Calculated properties

formula & method & calculated lowest direct band-gap energy E$_{dir}$ [eV] & experimental value \\
\hline
β-Lu$_2$Si$_2$O$_7$ & DFT (PBEsol) & 4.646 & optical gap = 7.15 eV (10 K, exciton peak in synchrotron VUV luminescence excitation) \\